Calculated properties

| compound | symmetry | system | experiment | theory | remark | result |
|---|---|---|---|---|---|---|
| MnP-type platinum silicide | - | (010) facet, 3.6 Å film | - | GGA-PBE | - | DOS near EF (about ±0.2 eV) 0.611 states/eV per atom |
| PtAu3 | C2/m | (010) surface, 5.7 Å film | - | RPBE | doubtful | DOS near EF (about ±0.2 eV) 0.355 states/eV per atom |
| In2 Se1 Te1 | P3m1 | sheet, 2 layers | - | HSE06@PBE | - | electron affinity χ 4.15 eV |
| Al1 Cu2 Ga1 Se4 | I-4 | - | CuAl0.5Ga0.5Se2 (alloy): band gap = 2.21 eV (single crystal, 10 K, from A exciton series, wavelength-modulated reflectivity) | r2SCAN0+D4 | - | calculated largest energy gap near the Fermi level 2.510 eV; calculated E_gap (HOMO-LUMO) 2.510 eV |
| Al6AsPN4 | Cm | - | - | LDA | doubtful: it includes the strain energy of another functional's geometry | energy of mixing ΔE_mix (reference states: Al3PN2 and Al3AsN2, both in space group Cmc21) 1.228 meV per atom |
| Bi1 Sb1 Te3 | P2/m | sheet, 2 layers | - | PBE+D4 | - | cleavage energy 0.43 J/m^2 |
| Fe2 Se1 Te1 | R-3m | - | - | RPBE | doubtful | DOS near EF (about ±0.2 eV) 1.210 states/eV per atom; ⟨vF⟩ 2.216 10⁵ m/s |
| Co | Fm-3m | (001) surface, 12.1 Å film | - | GGA-PBEsol | - | magnetic moment per atom 1.70 μB/atom |
| LiC | Immm | (010) surface, 12.0 Å film | - | GGA-PBEsol | - | mean distance to the closest neighbouring atom 1.721 Å; geometric slab thickness excluding atomic radii 10.71 Å; minimum interatomic distance 1.256 Å |
| Co2 Mn1 Pd1 | P4mm | (110) facet, 7.8 Å film | - | GGA-PBE | - | surface energy per unit area 1.82 J/m^2 |
| boron phosphide (BP) | I-4m2 | V_P^{0}, under +1.6% of biaxial strain in the (001) plane, 32-atom cell, P-rich | - | PET-OMat-S+D3(BJ) (machine-learned potential) | - | energy of formation 6.06 eV |
| pilsenite (Bi4Te3) | - | (11-20) facet, 4.4 Å film | - | GGA-PBE | - | electron work function 4.00 eV |
| tetragonal NaTaO3 | P4/mbm | - | NaTaO3 (Pnma): volume = 11.74 Å³/atom (diffraction) | GGA-PBEsol | - | mean atomic volume 11.9 Å³/atom |
| Pb2TeSe | P4/mmm | - | PbSe0.5Te0.5 (alloy, Fm-3m): band gap = 0.3 eV (300 K, optical gap) | GW (G0W0@PBEsol) | - | calculated VBM–CBM gap 0.50 eV |
| dihafnium sulfide (Hf2S) | P63/mmc | V_S^{0}, 24-atom cell, S-rich | - | GGA-PBE | - | energy of formation 4.10 eV |
| trigonal lithium niobate | - | - | band gap = 4.0 eV (trigonal) | HSE06@PBE | - | calculated VBM–CBM gap 5.46 eV |